Calculated properties

Experiment gives TiAlCo2 (Fm-3m) an ordered moment of 0.35 μB (for Co). LDA predicts that TiAlCo2 in P4/mmm, No. 123 has a density of states within about 0.4 eV of the Fermi energy of 0.780 states/eV per atom, a spin polarization near the Fermi level of 6.82 % and a largest single-site spin moment (m_max) of 0.236 Bohr magnetons.

rVV10 gives Sn3TeSe8 in R-3m, No. 166 a density of states within about 0.4 eV of the Fermi energy of 0.336 states/eV per atom.

optB88-vdW predicts that Nb3SeTe8 in C2/m, No. 12 (+2.25% shear strain between [100] and [010]) has a density of states within about 0.4 eV of the Fermi energy of 0.750 states/eV per atom, an energy relative to the unstrained structure of 0.406 meV/atom and a shear stress of 0.196 GPa.

r2SCAN+SOC gives Sr4LaZn in P4/mmm, No. 123 a density of states within about 0.4 eV of the Fermi energy of 1.295 states/eV per atom.